hexagonal Au5Si (P-62m, #189) was studied in SevenNet-l3i5 (machine-learned potential) (remark: doubtful: it relaxed to a cell whose proportions differ from the given one's by over 8%; without LO-TO splitting), where its highest zone-center phonon frequency equals 116 cm-1.
tetragonal Mg2Zr2Al (I4/mmm, #139) was studied in DFT (r2SCAN) (remark: without LO-TO splitting), where its highest zone-center phonon frequency equals 315 cm-1.
rhombohedral AlBAs2 (R3m, #160) was studied in DFT-PBEsol (remark: without LO-TO splitting), where its highest zone-center phonon frequency equals 656 cm-1.
Within vdW-DF, LaPdNiZn (R3m) (remark: without LO-TO splitting) is found to have a highest zone-center phonon frequency of 205 cm-1.
Within DFT (r2SCAN), LaRuAs2 (R-3m) (remark: without LO-TO splitting) is found to have a highest zone-center phonon frequency of 215 cm-1.
Within DFT (r2SCAN), YGaCO (R-3m) (-4.5% uniaxial strain along [1-100], other dimensions held) (remark: without LO-TO splitting) is found to have a highest zone-center phonon frequency of 694 cm-1.
Within DFT-PBEsol, rhombohedral BaPdCdGa (R3m, #160) (+1% [0001] uniaxial strain) (remark: without LO-TO splitting) is found to have a highest zone-center phonon frequency of 175 cm-1.
Within DFT (r2SCAN), 8H-SiC (P63mc) (-0.5% biaxial strain in the (0001) plane) (remark: without LO-TO splitting) is found to have a highest zone-center phonon frequency of 969 cm-1. When unstrained SiC (3-layer polytype, F-43m) is measured, the highest zone-centre phonon is 795 cm⁻¹ (Raman).
Within DFT (r2SCAN), β-bismuth tetratitanate (remark: without LO-TO splitting) is found to have a highest zone-center phonon frequency of 897 cm-1.
Within DFT-PBEsol, tetragonal BeMgCd2Te4 (P-42m, #111) (remark: without LO-TO splitting) is found to have a highest zone-center phonon frequency of 410 cm-1.
rhombohedral Ga3Al4P6As (R3m, #160) was studied in DFT (r2SCAN) (remark: without LO-TO splitting), where its highest zone-center phonon frequency equals 479 cm-1.
trigonal K3YNb2O8 (P-3m1, #164) was studied in MACE-MPA-0 (machine-learned potential) (remark: without LO-TO splitting), where its highest zone-center phonon frequency equals 860 cm-1.
Within optB88-vdW, rhombohedral BaPdZn2 (R-3m, #166) (+3.6% (0001) biaxial strain, out-of-plane dimension fixed) (remark: without LO-TO splitting) is found to have a highest zone-center phonon frequency of 168 cm-1.
tetragonal AgAlSe2 (silver aluminium diselenide) (P-4m2, #115) ((001) biaxial strain, ε = -0.75%) was studied in DFT-PBEsol (remark: without LO-TO splitting), where its highest zone-center phonon frequency equals 391 cm-1.
Within r2SCAN+D3(BJ)-ATM, orthorhombic ordered Cd0.5Mg0.5S (Pmn21, #31) (uniaxial ε_[001] = +2.4%, ε⊥ = 0) (remark: without LO-TO splitting) is found to have a highest zone-center phonon frequency of 346 cm-1.
Within DFT-PBEsol, Ca4LaB3O10 (Cm) (at 7.5 GPa) (remark: without LO-TO splitting) is found to have a highest zone-center phonon frequency of 1360 cm-1.